orthorhombic SnGeTe2 (Pmn21) / DFT-LDA (remark: without LO-TO splitting) / maximum zone-center phonon frequency (no LO-TO splitting): 170 cm^-1
orthorhombic YSc2In2N5 (Immm), (001) biaxial strain, ε = +1.6% / r2SCAN meta-GGA (remark: without LO-TO splitting) / maximum zone-center phonon frequency (no LO-TO splitting): 596 cm^-1
cubic Cs2CuInI6 (Fm-3m) / r2SCAN meta-GGA (remark: without LO-TO splitting) / maximum zone-center phonon frequency (no LO-TO splitting): 123 cm^-1
trigonal PdPtSe2 (P-3m1) / MACE-MPA-0 (machine-learned potential) (remark: without LO-TO splitting) / maximum zone-center phonon frequency (no LO-TO splitting): 153 cm^-1
hexagonal Y5Si3B (P63/mcm) / DFT (PBE) (remark: without LO-TO splitting) / maximum zone-center phonon frequency (no LO-TO splitting): 387 cm^-1
tetragonal Bi2Cd (I4/mmm), in the Bi2Pd lattice / DFT-LDA (remark: without LO-TO splitting) / maximum zone-center phonon frequency (no LO-TO splitting): 136 cm^-1
trigonal palladium thiophosphate (P-3m1), -1.5% strain applied along the [1-100] axis / PBE+D3(BJ) (remark: without LO-TO splitting) / maximum zone-center phonon frequency (no LO-TO splitting): 701 cm^-1 [expt.: unstrained Pd3P2S8 (P-3m1): highest zone-centre phonon = 720 cm⁻¹ (Raman)]
Ta3SiC4 (P-43m) / PET-OMat-S (machine-learned potential) (remark: without LO-TO splitting) / maximum zone-center phonon frequency (no LO-TO splitting): 691 cm^-1
monoclinic Hf2Ta3WC6 (C2) / SevenNet-l3i5 (machine-learned potential) (remark: without LO-TO splitting) / maximum zone-center phonon frequency (no LO-TO splitting): 659 cm^-1
rhombohedral CsLaCl4 (R-3m), P = 3 GPa / WC (remark: without LO-TO splitting) / maximum zone-center phonon frequency (no LO-TO splitting): 268 cm^-1
cubic WAg (Pm-3m) / MACE-MPA-0 (machine-learned potential) (remark: without LO-TO splitting) / maximum zone-center phonon frequency (no LO-TO splitting): 150 cm^-1
MnMoPAs (P3m1) / MACE-MPA-0 (machine-learned potential) (remark: not the ground state; without LO-TO splitting) / maximum zone-center phonon frequency (no LO-TO splitting): 350 cm^-1
D022 titanium trialuminide (I4/mmm) / MACE-MPA-0 (machine-learned potential) (remark: without LO-TO splitting) / maximum zone-center phonon frequency (no LO-TO splitting): 335 cm^-1
cubic cesium hexafluorosilicate (Fm-3m), P = 10 GPa / CHGNet 0.3.0 (machine-learned potential) (remark: without LO-TO splitting) / maximum zone-center phonon frequency (no LO-TO splitting): 713 cm^-1 [expt.: Cs2SiF6 (Fm-3m) at ambient pressure: highest zone-centre phonon = 723 cm⁻¹ (powder, infrared absorption in Nujol mull)]
PbHgSTe (R3m) / MACE-MPA-0 (machine-learned potential) (remark: without LO-TO splitting) / maximum zone-center phonon frequency (no LO-TO splitting): 153 cm^-1
hexagonal HfNbN2 (P-6m2), +2% strain applied along the [11-20] axis / r2SCAN meta-GGA (remark: without LO-TO splitting) / maximum zone-center phonon frequency (no LO-TO splitting): 636 cm^-1
monoclinic GeSn2N4 (P21/m), [100], [010] shear strain component = +3.6% / DFT (PBEsol) (remark: without LO-TO splitting) / maximum zone-center phonon frequency (no LO-TO splitting): 832 cm^-1
orthorhombic Cd2ZnS2Se (Imm2), -2.4% biaxial strain in (010), no Poisson relaxation / DFT (PBE) (remark: without LO-TO splitting) / maximum zone-center phonon frequency (no LO-TO splitting): 298 cm^-1
orthorhombic Pd4GeSi3 (Pmc21) / SevenNet-0 (machine-learned potential) (remark: doubtful: it relaxed to a cell whose proportions differ from the given one's by over 8%; without LO-TO splitting) / maximum zone-center phonon frequency (no LO-TO splitting): 322 cm^-1
Nb2CIn MAX phase / DFT (PBEsol) (remark: without LO-TO splitting) / maximum zone-center phonon frequency (no LO-TO splitting): 651 cm^-1
Ge2SeTe (P4/mmm) / MACE-MPA-0 (machine-learned potential) (remark: without LO-TO splitting) / maximum zone-center phonon frequency (no LO-TO splitting): 101 cm^-1
trigonal InGaP2 (P3m1), (0001) biaxial strain, ε = -1.6% / GFN1-xTB (tight binding) (remark: without LO-TO splitting) / maximum zone-center phonon frequency (no LO-TO splitting): 350 cm^-1 [expt.: unstrained InGaP2 (alloy, F-43m): highest zone-centre phonon = 372 cm⁻¹ (infrared transmission)]
2H delafossite copper gallium oxide, -1.5% biaxial strain in (0001), no Poisson relaxation / WC (remark: without LO-TO splitting) / maximum zone-center phonon frequency (no LO-TO splitting): 777 cm^-1 [expt.: unstrained CuGaO2 (rhombohedral delafossite, R-3m): highest zone-centre phonon = 729 cm⁻¹ (Raman spectroscopy)]
orthorhombic Cd3Se2Te (Cmc21), -3.6% strain applied along the [100] axis / r2SCAN meta-GGA (remark: without LO-TO splitting) / maximum zone-center phonon frequency (no LO-TO splitting): 188 cm^-1
MgGa3 (Pm-3m) / r2SCAN meta-GGA (remark: without LO-TO splitting) / maximum zone-center phonon frequency (no LO-TO splitting): 231 cm^-1
orthorhombic SrSc2TiO6 (Imm2) / DFT (PBEsol) (remark: without LO-TO splitting) / maximum zone-center phonon frequency (no LO-TO splitting): 719 cm^-1
tetragonal Co4NiSi10 (I4/mmm) / PET-OMat-S (machine-learned potential) (remark: without LO-TO splitting) / maximum zone-center phonon frequency (no LO-TO splitting): 380 cm^-1
tetragonal ZnSnO2 (P4mm) / PBE+D3(BJ) (remark: without LO-TO splitting) / maximum zone-center phonon frequency (no LO-TO splitting): 515 cm^-1
K4Pd3AuPb4 (C222) / SevenNet-0 (machine-learned potential) (remark: without LO-TO splitting) / maximum zone-center phonon frequency (no LO-TO splitting): 139 cm^-1
SiGe (P3m1), at 4 GPa / DFT (PBE) (remark: without LO-TO splitting) / maximum zone-center phonon frequency (no LO-TO splitting): 491 cm^-1 [expt.: Si0.5Ge0.5 (diamond-type random alloy, Fd-3m): highest zone-centre phonon = 490 cm⁻¹ (film, 300 K, Raman scattering)]
tetragonal K2TiWO6 (P4/mmm) / PET-OMat-S (machine-learned potential) (remark: without LO-TO splitting) / maximum zone-center phonon frequency (no LO-TO splitting): 776 cm^-1
orthorhombic InGaPSb (Pmm2), (001) biaxial strain, ε = -1.6% / DFT (PBE) (remark: without LO-TO splitting) / maximum zone-center phonon frequency (no LO-TO splitting): 296 cm^-1